B32 ZnLi by r²SCAN => cell length a 6.086 Å, theoretical density 4.262 g/cm^3, mean distance to the closest neighbouring atom 2.635 Å; vs measured: a = 6.21 Å (NaTl type)
AlBAs₂ (P-4m2, no. 115) by PET-OMAD-S (machine-learned potential) => volume per atom 18 Å3/atom
InBP₂ (P-4m2, no. 115) by GGA-PBEsol => elastic Debye temperature θD 436.7 K
ZnHg₂Te₃ (P3m1, no. 156) by Stillinger-Weber (force field) => volume per atom 32 Å3/atom
V (Im-3m, no. 229), -0.75% biaxial strain in the (110) plane by GGA-PBE => computed band gap Eg 0.0 eV; vs measured: unstrained V (Im-3m): band gap 0 eV (a metal, no gap)
half-Heusler SnNiHf (F-43m, no. 216) by GGA-PBE => volume per atom 19 Å3/atom; vs measured: volume 18.76 Å³/atom (diffraction)
Ga₂Y (P6/mmm, no. 191), -1.5% biaxial strain in the (11-20) plane by GGA-PBEsol => (11-20) out-of-plane strain 0.827 %
rock-salt SiC by r²SCAN => theoretical density 4.071 g/cm^3, mean distance to the closest neighbouring atom 2.015 Å, cell length a 4.029 Å, smallest separation between any silicon atom and another atom 2.015 Å; vs measured: SiC (alpha, wurtzite, P63mc): density 3.21 g/cm³ (300 K)